Calculated properties

[r2SCAN meta-GGA] B₆N₅As (Cm), at 4 GPa: calculated E_g = 0.8 eV
[GFN1-xTB (tight binding)] TiMoS₅ (Pmn2₁), at 4 GPa: calculated E_g = 0.0 eV
[revTPSS] Cd₂SeTe (P4̄m2): calculated E_g = 0.6 eV
[GGA-PBEsol] LaLuO₃ (P3m1), -1.6% biaxial strain in the (0001) plane: calculated E_g = 4.0 eV; vs expt.: LaLuO3 (Pnma): optical gap 5.6 eV (at an unstated temperature, on a single crystal)
[GGA-PBE] W₃Ti₂ (C2/m): calculated E_g = 0.0 eV
[GGA-PBEsol] GeSi3 (Pmn21), -1.5% biaxial strain in the (001) plane (remark: doubtful: the k-points may have missed a band edge, or a crossing of bands): calculated E_g = 0.3 eV
[GGA-PBEsol] Ni₈CO (P4/mmm), spins ferromagnetic: calculated E_g = 0.0 eV
[GGA-PBE] LiVF₅ (C2/c), no spin: calculated E_g = 0.0 eV
[HSE06 hybrid DFT] CdHgS₂ (P3m1), P3m1 order with 50% unlike pairs: calculated E_g = 1.2 eV
[r2SCAN meta-GGA] Sn₂Si₃ (Cm), +1% biaxial strain in the (001) plane (remark: doubtful: the gap is so narrow that the bands may be crossed or inverted): calculated E_g = 0.1 eV
[HSE06 hybrid DFT] CsCu₃S₂ (P3̄m1): calculated E_g = 2.6 eV
[GGA-PBE] LuNbSe₄ (P6̄m2), -1% biaxial strain in the (0001) plane: calculated E_g = 0.0 eV
[HSE06+D3(BJ)] Ag₂Te (I4/mmm) (remark: doubtful: the step to a band edge, which was taken from another method's bands, may not hold here): calculated E_g = 0.0 eV; vs expt.: Ag2Te (P21/c): band gap 0.06 eV (bulk)
[r2SCAN meta-GGA] MoSiC₂ (P3m1), +3% uniaxial strain along [0001], other dimensions held: calculated E_g = 0.0 eV
[GGA-PBEsol] spinel HgCr₂S₄, -2% uniaxial strain along [110]: calculated E_g = 0.0 eV; vs expt.: unstrained HgCr2S4 (Fd-3m): optical gap 1.4 eV (optical absorption edge)
[DFT-LDA] In₂AlN₃ (Imm2): calculated E_g = 0.6 eV
[HSE06@PBE] wurtzite CdSe (P63mc), on the lattice of CdS: calculated E_g = 1.6 eV; vs expt.: unstrained CdSe (P63mc): band gap 1.74 eV (300 K)
[WC] MgZn₂O₃ (C2): calculated E_g = 1.4 eV; vs expt.: MgZn2O3 (alloy, P63mc): band gap 3.99 eV (film, optical transmission)
[r2SCAN meta-GGA] CuCNO (R3m): calculated E_g = 1.7 eV
[GLLB-SC] InP, +2% biaxial strain in the (001) plane: calculated E_g = 1.2 eV; vs expt.: unstrained InP (sphalerite, F-43m): band gap 1.35 eV (at Γ)
[GW (G0W0@PBE)] HfTi₃O₈ (C2/m), +2.25% shear strain between [100] and [010] (remark: doubtful: differences from other cells or methods may come from unequal k-meshes, smearings or other settings): calculated E_g = 3.3 eV
[GGA-PBE] Hf₃Ti₂N₅ (R3̄m), -1% uniaxial strain along [0001]: calculated E_g = 0.0 eV
[GGA-PBE] MgCdZn2O4 (P3m1), -2.25% biaxial strain in the (0001) plane, other dimensions held: calculated E_g = 0.5 eV
[rev-vdW-DF2] PtNiGeSi (Pmn2₁): calculated E_g = 0.0 eV
[PBE0@PBE] HfC (P6₃mc), -1% biaxial strain in the (0001) plane: calculated E_g = 2.1 eV
[DFT-LDA] Ag₂CuIn (P6̄m2), at 4 GPa: calculated E_g = 0.0 eV
[GGA-PBEsol] Sr3P2As4I4 (P3m1): calculated E_g = 0.0 eV
[HSE06@PBE] Cs₂SnBr₃I₃ (R3m), +2% biaxial strain in the (11-20) plane: calculated E_g = 1.4 eV; vs expt.: unstrained Cs2SnBr3I3 (cubic, Fm-3m): band gap 1.43 eV
[GGA-PBE] Pt₃Ni₃Sb₂ (P4̄m2): calculated E_g = 0.0 eV
[DFT-LDA] NbW₃S₈ (Imm2), -3% biaxial strain in the (010) plane: calculated E_g = 0.0 eV
[LAK] Sr2ZrSnO6 (I4/m), +1.6% uniaxial strain along [001], other dimensions held: calculated E_g = 4.9 eV
[PBEsol+SOC] Sn₂Si₅Ge (P3m1): calculated E_g = 0.0 eV